- tetragonal BaFe$_{2}$As$_{2}$: MS2 density of states within about 0.2 eV of the Fermi energy 0.645 states/eV per atom
- SnGe$_{2}$SiO$_{8}$ (Imm2, #44), (100) biaxial strain, ε = +3%: PW91 computed band gap 1.01 eV
- Nb$_{2}$MoSi$_{6}$ (C222, #21), -2.25% (001) biaxial strain, out-of-plane dimension fixed: PBEsol density of states within about 0.2 eV of the Fermi energy 0.366 states/eV per atom, energy relative to the unstrained structure 22.41 meV/atom, average in-plane stress (tensile positive) -11.68 GPa
- PtSi (P6$_{3}$mc, #186): PBE (remark: doubtful: it includes the strain energy of another functional's geometry) E$_{form}$ -0.35 eV atom⁻¹ [measured: PtSi (Pnma): formation enthalpy = -120 kJ/mol (298.15 K)]
- NaSr2SiI (P4mm), +2.25% shear strain between [100] and [001]: PET-MAD-S 1.6 (machine-learned potential) (remark: without LO-TO splitting) maximum zone-center phonon frequency (no LO-TO splitting) 277 1/cm
- AlBN2 (Pmma), at 1.5 GPa: rev-vdW-DF2 volume 11.1 Å³ per atom
- RuNi$_{3}$Si$_{4}$ (Pm, #6): CHGNet 0.3.0 (machine-learned potential) volume 12.6 Å³ per atom
- rock-salt GaTe (Fm$\bar{3}$m, #225): rev-vdW-DF2 volume 25.5 Å³ per atom [measured: GaTe (C2/m): volume = 29.94 Å³/atom (diffraction)]
- Ta$_{2}$NbN$_{3}$ (P$\bar{6}$m2, #187), uniaxial strain ε = -1.6% along [1$\bar{1}$00]: MACE-MPA-0 (machine-learned potential) energy relative to the unstrained structure 4.616 meV/atom, applied uniaxial stress (σ > 0 for tension) -8.398 GPa
- CaMgH$_{4}$ (P2$_{1}$/m, #11): PET-OMat-S (machine-learned potential) (remark: without LO-TO splitting) maximum zone-center phonon frequency (no LO-TO splitting) 1390 1/cm
- TiSnTe$_{4}$ (P3m1, #156): PET-OMAD-S (machine-learned potential) (remark: doubtful: it includes the strain energy of another functional's geometry) E$_{form}$ -0.36 eV atom⁻¹
- InGa$_{5}$P$_{5}$As (P3m1, #156), uniaxial strain ε = +1% along [0001]: PBE (remark: doubtful) ε(0) 14.1